Compound	Symmetry	Method	Result	lab value
GdHgSb2	C2221	r2SCAN	maximum on-site magnetic moment 7.11 Bohr magnetons; μ$_{0M}$ 0.00 T; absolute DOS spin polarization at E$_{F}$ 0.0 %; ferromagnetic stabilization energy relative to the lowest competing magnetic order -13 meV per magnetic atom	-
BeIrLu	P6$_{3}$/mmc	r2SCAN	E$_{form}$ -0.74 eV per atom	-
geikielite (MgTiO3)	R-3	r2SCANh	E$_{form}$ -3.27 eV per atom	formation enthalpy -1573 kJ/mol (geikielite, rhombohedral, 298 K)
elpasolite dipotassium sodium aluminum hexafluoride	-	HSE06	calculated E$_{g}$ 9.51 eV	-
MnZrF6	Imma	r2SCAN+U	net magnetic moment μ 0.00 μB per atom	-
BiSrLi	P6$_{3}$/mmc	r2SCAN+rVV10	net magnetic moment μ 0.00 μB per atom	-
NiNb$_{2}$ZrB$_{4}$	Pmmm	r2SCAN	calculated E$_{g}$ 0.00 eV	-
SrCuGeSi2	I4mm	r2SCAN	E$_{form}$ -0.27 eV per atom	-
Hf$_{2}$CrMn$_{2}$N$_{5}$	R3m	r2SCAN+rVV10	maximum on-site magnetic moment 4.01 Bohr magnetons; μ$_{0M}$ 0.00 T; ferromagnetic stabilization energy relative to the lowest competing magnetic order -115.5 meV per magnetic atom	-
BiTl$_{3}$S$_{3}$	R3m	r2SCAN	r2SCAN electronic dielectric constant 9.76	-
ThNa$_{2}$F$_{6}$	P$\bar{6}$2m	HSE06	average volume per atom 13.3 Å^3/atom	-
antimony(III) oxide fluoride (SbOF)	Pca2$_{1}$	r2SCAN	E$_{form}$ -1.88 eV per atom	-
TiGdO$_{3}$	Pnma	r2SCAN+U	net magnetic moment μ 1.20 μB per atom	saturation moment per atom 1.216 μB (single crystal, 5 K, vibrating-sample magnetometry at 9 T)
Fe$_{2}$GeSe$_{5}$	C2	r2SCAN	E$_{form}$ -0.30 eV per atom	-
GaBi$_{2}$O$_{4}$Br	P4/nbm	r2SCAN+rVV10	average volume per atom 16.2 Å^3/atom	-
CoAlO3	R32	r2SCAN+U	bulk modulus B 265 GPa	-